At the GGA-PBE level, AlGa5P4As2 (P3m1) (+0.8% uniaxial strain along [11-20]) shows an a of 3.949 Å, a unit-cell parameter c of 19.62 Å, a calculated density of 4.049 g/cm³, an average nearest-neighbor distance ⟨dNN⟩ of 2.375 Å, a minimum distance from Al to its nearest neighbors of 2.421 Å and a longest Al–neighbour distance in the first coordination sphere of 2.533 Å.
At the rev-vdW-DF2 level, Fe2KAs2 (I4/mmm) shows a density of states N(E) averaged over approximately EF ± 0.2 eV of 0.852 states/eV per atom, a spin polarization P close to the Fermi level of -63.70 % and a maximum site-projected spin moment of 0.888 μB.
At the DFT-LDA level, copper indium oxide (P4mm) (remark: doubtful: it includes the strain energy of another functional's geometry) shows a heat of formation of -0.99 eV per atom.
According to PBE+D3(BJ), WReSnSe6 (Cm) has a heat of formation of -0.21 eV per atom.
According to PET-MAD-S 1.6 (machine-learned potential), Ga6N5P (Cm) (+2% biaxial strain in the (001) plane) has a V/N of 12.9 Å^3/atom.
At the GGA-PBEsol level, NiAuSe2 (Amm2) (at 3 GPa) shows a computed energy gap of 0.00 eV.
At the r²SCAN level, monostrontium ruthenate (I4/mcm) (-2.4% uniaxial strain along [100]) shows a net magnetization of 0.40 μ_B/atom. Experimentally, unstrained SrRuO3 (orthorhombic perovskite, Pnma) has a saturation moment per atom of 0.32 μB (single crystal, magnetization).
According to GGA-PBE, OsTaLi2O6 (R3) (-2.4% biaxial strain in the (0001) plane) has a perpendicular strain ε⊥ along the (0001) normal of 1.942 %.
At the GGA-PBEsol level, Fe2RhCo (Cmmm) (+1% biaxial strain in the (100) plane) shows a V/N of 12.1 Å^3/atom.
At the PBE+D3(BJ) level, a sheet of BSb (+2.4% biaxial strain in its plane) shows a computed smallest valence-to-conduction band gap at the same k-point of 0.370 eV.
At the GFN1-xTB (tight binding) level, Si2GeSn (R3m) (+3% biaxial strain in the (10-10) plane) shows a V/N of 25.5 Å^3/atom.
At the PBE+D3(BJ) level, demicheleite-(Br) (bismuth thiobromide) (+1% biaxial strain in the (010) plane) shows a me* of 0.39 m_e.
According to SevenNet-l3i5 (machine-learned potential), BaLiAs (P-6m2) (-1.2% biaxial strain in the (0001) plane) (remark: without LO-TO splitting) has an ω_max(Γ) of 337 1/cm.
At the DFT-LDA level, NiMnP (P-62m) (-1.2% biaxial strain in the (0001) plane) shows an a of 5.653 Å, a unit-cell parameter c of 3.415 Å, a calculated density of 7.622 g/cm³, an average nearest-neighbor distance ⟨dNN⟩ of 2.196 Å, a minimum distance from Mn to its nearest neighbors of 2.275 Å and a longest Mn–neighbour distance in the first coordination sphere of 2.625 Å.
According to optB88-vdW, ZnCd3S4 (Cm) (+2.4% uniaxial strain along [100]) has an orientationally averaged effective hole mass (harmonic average) of 0.358 m_e, an E_strain of 2.200 meV/atom and an applied uniaxial stress (σ > 0 for tension) of 1.272 GPa.
At the GW (G₀W₀@PBE) level, Mo2Se3Te (P3m1) (+1% biaxial strain in the (0001) plane) shows a computed energy gap of 0.95 eV. Experiment gives Mo2Se3Te (alloy, P63/mmc) an optical gap of 1.42 eV (1 layer, photoluminescence peak).